First-principles data

TaCu₂Al (space group P6₃/mmc); r2SCAN; volume per atom 14.1 Å³/atom
ZnTe (space group Pnma), P = 1 GPa; PET-OMAD-S+D3(BJ) (machine-learned potential); volume per atom 25.3 Å³/atom [experimental value: ZnTe (F-43m) at ambient pressure: volume = 28.22 Å³/atom (diffraction)]
LaTa₂Fe₃ (space group P4/mmm), FM; PBEsol; volume per atom 15.6 Å³/atom
MoCo₄Pt (space group F4̄3m), (001)-plane biaxial strain: +1%; EAM (force field); volume per atom 12.7 Å³/atom